Calculated properties

Measurements on Ag7PbP3S12 (P21/c) find a volume of 21.37 Å³/atom (293 K, diffraction). PBE0 predicts that Ag7PbP3S12 (space group P2_1/c) (remark: it relaxed far from the starting structure) has an atomic volume of 22.7 A^3/atom. In experiments on YMg (Pm-3m), the bulk modulus is 42 GPa (Voigt average from measured stiffnesses). BEEF-vdW gives B2 YMg (space group Pm-3m) a bulk modulus B_0 of 43 GPa. In experiments on BaF2 (Fm-3m), the C44 is 25.68 GPa (single crystal, 298 K). r2SCAN gives fluorite-type BaF2 an elastic stiffness coefficient c33 of 93.7 GPa, an elastic stiffness coefficient c44 of 25.8 GPa and an elastic stiffness coefficient c66 of 25.8 GPa. revPBE+D3 gives GdAlO3 perovskite (space group Pnma) an ε_∞ of 4.51. B3LYP predicts that SrHI3O9 (space group P2_1/c) (r2SCAN-optimized structure) has a computed band gap of 4.95 eV. revPBE+D3 gives magnetite (Fe3O4) (space group Fd-3m) (remark: D3 may have made this false) a computed band gap of 0.00 eV. As measured, TmPt2 (Fd-3m) has a volume of 17.97 Å³/atom (diffraction). optB88-vdW predicts that C15 TmPt2 has an atomic volume of 18.6 A^3/atom. vdW-DF3-opt2 predicts that Tl3PS4 (space group Pnma) has a formation energy of -0.44 eV/atom. Experimentally, Sr (Fm-3m) has a cohesive energy of 165 kJ/mol (sublimation enthalpy). r2SCAN predicts that α-Sr has a crystal cohesive energy of 1.80 eV/atom. Measurements on AgBiP2Se6 (R-3) find a band gap of 1.4 eV (powder, 295 K, diffuse reflectance). r2SCAN0 gives AgBiP2Se6 (space group R-3) a computed band gap of 3.10 eV. Experiment gives Cs2TeI6 (Fm-3m) an optical gap of 1.59 eV (UV-vis reflectance). DD-r2SCANH with spin-orbit coupling predicts that vacancy-ordered double perovskite Cs2TeI6 (geometry optimized at the r²SCAN+rVV10 level) has a computed band gap of 2.01 eV. In experiments on BaMgF4 (Cmc21), the volume is 14.50 Å³/atom (200 K, diffraction). PBE gives BaMgF4 (space group Cmc2_1) an atomic volume of 15.2 A^3/atom. When Na2S2 (P63/mmc) is measured, a = 4.494, c = 10.228 Å (β, Li2O2 type, X-ray diffraction). optB88-vdW predicts that β-Na2S2 (space group P63/mmc) has a unit cell dimension a of 4.456 Å and a c-axis length of 10.200 Å. Experimentally, CsGdCdSe3 (Cmcm) has a = 4.278, b = 15.832, c = 11.155 Å (153 K, diffraction, on the paper's own axes). r2SCAN predicts that CsGdCdSe3 (space group Cmcm) has a unit cell dimension a of 4.314 Å, a lattice parameter b of 16.110 Å and a c-axis length of 11.242 Å. HSE06 gives AuBe5-type ZrNi5 a site-resolved spin magnetic moment of Zr of 0.29 μB and a site-resolved spin magnetic moment of Ni of 1.04 μB. As measured, CdCl2 (R-3m) has a = 3.86, c = 17.5 Å (C19). revPBE predicts that CdCl2 (space group R-3m) (remark: it relaxed far from the starting structure) has a unit cell dimension a of 3.966 Å and a c-axis length of 23.817 Å. Experiment gives CdCr2Se4 (Fd-3m) a static permittivity of 14.2 (spinel, 295 K). HSEsol predicts that CdCr2Se4 spinel has a total (electronic + ionic) dielectric constant of 11.1. Experimentally, Nd2CuO4 (I4/mmm) has a highest zone-centre phonon of 510 cm⁻¹ (single crystal, 300 K, infrared reflectance). BLYP predicts that T′-phase Nd2CuO4 (remark: without LO-TO splitting) has an ω_max(Γ) of 481 cm-1. r2SCAN0 gives TlBiTe2 (space group R-3m) an atomic volume of 35.4 A^3/atom. When Ge (Fd-3m) is measured, the highest zone-centre phonon is 300.6 cm⁻¹ (diamond, Raman). optB88-vdW predicts that diamond-cubic Ge (space group Fd-3m) (remark: without LO-TO splitting) has an ω_max(Γ) of 272 cm-1. Experiment gives LaRu4Sb12 (Im-3) a = 9.27 Å (X-ray diffraction). optB86b-vdW gives filled skutterudite LaRu4Sb12 a unit cell dimension a of 9.339 Å. Measurements on GdMnO3 (Pnma) find a = 5.318, b = 5.866, c = 7.431 Å (orthorhombic distorted perovskite (Pbnm), single crystal, Pbnm setting, on the paper's own axes). r2SCAN0 predicts that GdMnO3 (space group Pnma) has a unit cell dimension a of 5.852 Å, a lattice parameter b of 7.394 Å and a c-axis length of 5.309 Å. As measured, Ni3Al (Pm-3m) has a formation enthalpy of -150.8 kJ/mol (α'). LAK gives L12 Ni3Al a formation energy of -0.35 eV/atom. Experiment gives Li2GeO3 (Cmc21) a volume of 10.66 Å³/atom (diffraction). rev-vdW-DF2 predicts that Li2GeO3 (space group Cmc2_1) has an atomic volume of 10.8 A^3/atom.